Calculated properties

crystal  space group  case  theory  remark  V/N [Å3/atom]  measured
Au3Cu4  Imm2  biaxial ε∥ = +1%, (001) plane  EAM (force field)  doubtful: it relaxed to a cell whose proportions differ from the given one's by over 8%  13.8  -
Sc2InN3  P-3m1  -  PBEsol  -  11.7  -
antifluorite lithium telluride  Fm-3m  -  PET-OMAD-S (machine-learned potential)  -  22.3  volume 22.93 Å³/atom (diffraction)
Al8C3Si3  Cm  +1% biaxial strain in the (001) plane  MACE-MPA-0 (machine-learned potential)  -  15.1  -
HfZr2N3  C2/m  -3% uniaxial strain parallel to [001]  PBEsol  -  11.5  -
ordered Mg0.5Zn0.25Cd0.25O  P-4m2  -1% uniaxial strain parallel to [110]  PBEsol  -  12.8  -
As  Pm-3m  -  PBEsol  -  19.6  As (R-3m): volume 21.53 Å³/atom (diffraction)
Ta3AlC2  P63/mmc  -  PBEsol  -  13.1  volume 13.32 Å³/atom (293 K, diffraction)
ScGe2SbSe5  P3m1  -1.5% uniaxial strain parallel to [1-100]  rev-vdW-DF2  -  24.0  -
rock salt titanium carbide  Fm-3m  -  vdW-DF-cx  -  10.0  volume 10.13 Å³/atom (diffraction)
L12 AgPt3  -  -  PBE  -  16.0  volume 14.83 Å³/atom (diffraction)
Li3VGa2As3  C2/c  -  PBE  -  19.0  -
ordered In0.5Ga0.5Se  R3m  +3.6% uniaxial strain parallel to [11-20]  SevenNet-l3i5+D3(BJ) (machine-learned potential)  -  27.2  -
cubic tantalum carbide  -  -  PBEsol  -  10.9  volume 11.04 Å³/atom (diffraction)
ordered ZrS0.5Se0.5Te  P3m1  -  LDA  -  25.7  -
PrAlSn  I41md  -1.5% biaxial strain in the (001) plane  PBE  -  26.0  -
YGaN2  P3m1  -  PET-MAD-S 1.6 (machine-learned potential)  -  14.9  -
CdCoAsCl  R3m  at 1 GPa  PBEsol  -  19.5  -
cubic CsGeI3  Pm-3m  -  PBEsol+D3(BJ)  -  37.8  CsGeI3 (R3m): volume 42.79 Å³/atom (293 K, diffraction)
HfTiC  R3m  -  PBE  -  14.8  -
Ba2YPaO6  Fm-3m  10 GPa  PBEsol  -  15.6  -
FeCoNi2  Pmma  biaxial ε∥ = +1.6%, (001) plane  MACE-MPA-0 (machine-learned potential)  -  11.5  -
Cs4CdPb3Br12  Im-3m  biaxial ε∥ = +1.2%, (001) plane  PBEsol  -  39.3  -
Pd (palladium)  -  -  LDA  -  14.2  volume 14.75 Å³/atom (diffraction)